Calculations on GaIn2NAs2 (I-4m2) with r²SCAN+rVV10 (remark: doubtful: it includes the strain energy of another functional's geometry) yield a formation energy of -0.17 eV/atom.
In the lab, unstrained PtS2 (P-3m1) shows a band gap of 0.95 eV (layer-type structure). With r2SCAN, we obtain for 1T-PtS2 (P-3m1) (-1.2% biaxial strain in the (0001) plane) a calculated band gap of 0.61 eV.
With HSE06@PBE, we obtain for GaAl2PAs2 (P3m1) a calculated smallest direct gap of 2.213 eV.
Experimentally, BeCo (Pm-3m) has a = 2.61 Å (CsCl type, 298 K) and a density of 6.307 g/cm³ (X-ray density). With PBEsol, we obtain for BeCo (Pm-3m) a lattice constant a of 2.565 Å, a density of 6.682 g/cm³ and a mean distance to the nearest neighbour of 2.222 Å.
With PBE, we obtain for a 2D form of InGaS3 a mean in-plane Young's modulus of the sheet of 80.61 N/m.
Calculations on LaCu2InO4 (C2/m) with SevenNet-0 (machine-learned potential) yield a lowest optical phonon at the zone centre (negative if imaginary) of 75.22 cm⁻¹.
In experiments on unstrained FeB (Pnma), the ordered moment is 1.1 μB (for Fe, 4 K, magnetisation). With r2SCAN, we obtain for beta-iron monoboride (Pnma) (-1% biaxial strain in the (001) plane) a density of states within about 0.2 eV of the Fermi level of 0.564 states/eV per atom, a spin polarisation near the Fermi level of -41.24 % and a largest spin moment on one atom of 2.061 μB.
With PBE, we obtain for Ba2TiSnO6 (Fm-3m) a lowest optical phonon at the zone centre (negative if imaginary) of 114.8 cm⁻¹, a mean electronic relative permittivity of 5.333, a long-wavelength refractive index (mean over directions) of 2.309 and a birefringence (extraordinary less ordinary index) of 0.000.
With PBE, we obtain for NaAgS (Pnma) (at 2 GPa) (remark: doubtful) a shortest distance from Na to its first shell of neighbours of 2.836 Å.
Calculations on CoAl2 (P-3m1) (spins alternating (10-11) planes) with LDA yield a volume of 13.0 Å³/atom.
With LDA, we obtain for VSnS4 (P3m1) a largest spin moment on one atom of 0.994 μB.
With PBEsol, we obtain for AlTaN2O (C2/m) a hole mass (harmonic mean over directions) of 0.804 m_e.
With PBE+U, we obtain for NbRuO4 (Cmmm) a density of states within about 0.2 eV of the Fermi level of 0.572 states/eV per atom, a spin polarisation near the Fermi level of -44.78 % and a largest spin moment on one atom of 0.612 μB.
Calculations on B2 NbRu (Pm-3m) with PBEsol (remark: without LO-TO splitting) yield a highest zone-center phonon frequency of 134 cm-1.
Calculations on Cs2SnCoO3 (Pnma) with PBE+U yield a volume of 26.6 Å³/atom.
When unstrained VBO3 (R-3c) is measured, the volume is 8.64 Å³/atom (diffraction). Calculations on calcite-type vanadium borate (+2.4% biaxial strain in the (0001) plane) with PBEsol yield a volume of 9.0 Å³/atom.
Calculations on ordered In0.5Ga0.5Te (I222) (+1% biaxial strain in the (100) plane) with PET-OMat-S (machine-learned potential) yield an energy relative to the unstrained cell of 0.673 meV/atom and a mean in-plane stress, positive in tension of 0.347 GPa.
Calculations on PtPd2NiSi4 (Pm) (+2.25% uniaxial strain along [010]) with MACE-MPA-0 (machine-learned potential) yield an energy relative to the unstrained cell of 1.693 meV/atom and a uniaxial stress, positive in tension of 1.681 GPa.
Calculations on a 2D form of SbAsN2 (+0.75% biaxial strain in its plane) with PBE yield an energy relative to the unstrained cell of 0.808 meV/atom and a mean in-plane stress, positive in tension of 0.593 N/m.
With PET-OMat-S (machine-learned potential), we obtain for TaW (I4_1/amd) an energy relative to the Cmmm order of 0.175 meV/atom.
Experiment gives unstrained MnSi (cubic B20, P213) an ordered moment of 0.4 μB (for Mn, helimagnetic ordered state). Calculations on B20 manganese monosilicide (+1% biaxial strain in the (001) plane, other dimensions held) with PBE yield a density of states within about 0.2 eV of the Fermi level of 0.609 states/eV per atom, a spin polarisation near the Fermi level of -52.83 % and a largest spin moment on one atom of 1.033 μB.
Experimentally, SiC (R3m) has a volume of 10.35 Å³/atom (diffraction). Calculations on silicon carbide (SiC) (P3m1) with PBE yield a volume of 10.9 Å³/atom.
When ZrGeO4 (I41/a) is measured, the volume is 10.41 Å³/atom (diffraction). Calculations on zirconium germanate (ZrGeO4) (Cmmm) with PBE yield a volume of 11.4 Å³/atom.
With PBEsol, we obtain for zirconium orthosilicate (ZrSiO4) (P2_12_12) (on the lattice of GeSiO4) a mean distance to the nearest neighbour of 1.736 Å and a mean distance from the Zr site to its 6 nearest neighbours of 1.988 Å.
With PBEsol, we obtain for L12 lanthanum tristannide (+2.25% uniaxial strain along [001], other dimensions held) a lowest optical phonon at the zone centre (negative if imaginary) of 52.01 cm⁻¹.
With r2SCAN, we obtain for Si7Ge3Sn4 (R3m) a lattice constant a of 4.088 Å, a lattice constant c of 71.10 Å, a density of 4.304 g/cm³, a mean distance to the nearest neighbour of 2.470 Å, a shortest distance from Si to its first shell of neighbours of 2.361 Å and a longest distance from Si to its first shell of neighbours of 2.591 Å.
Calculations on ordered Ge0.5Si0.5O2 (I4_1md) (+1% uniaxial strain along [110], other dimensions held) with HSE06@PBE yield a calculated band gap of 4.88 eV.
Calculations on K2TeOF4 (Cmcm) with PBEsol yield a calculated band gap of 4.86 eV.
Experimentally, unstrained AlAs (zinc blende, F-43m) has a highest zone-centre phonon of 363 cm⁻¹ (Raman). With PBEsol, we obtain for wurtzite AlAs (P63mc) (+1.5% shear strain between [0001] and [11-20]) (remark: without LO-TO splitting) a highest zone-center phonon frequency of 357 cm-1.
Calculations on Ge2CO2 (I-4m2) (-2.4% biaxial strain in the (001) plane, other dimensions held) with PBE+D3(BJ) yield a calculated smallest direct gap of 1.589 eV.
Calculations on ZrHf2O6 (C222) with PBE yield a density of 3.996 g/cm³, a mean distance to the nearest neighbour of 1.952 Å, a lattice constant a of 6.179 Å, a lattice constant b of 10.76 Å, a lattice constant c of 6.804 Å and a mean distance from the Hf site to its 4 nearest neighbours of 1.950 Å.
With PBE, we obtain for Ta3TiC4 (Pmmm) a lattice constant a of 3.143 Å, a lattice constant b of 4.452 Å, a lattice constant c of 6.284 Å, a density of 12.06 g/cm³, a mean distance to the nearest neighbour of 2.211 Å and a shortest distance from C to its first shell of neighbours of 2.204 Å.